Ag5IO6 (silver orthoperiodate) (space group R-3c)
functional: rVV10
lattice parameter a: 5.992 Å
c: 33.007 Å
observed: a = 5.937, c = 32.147 Å (diffraction)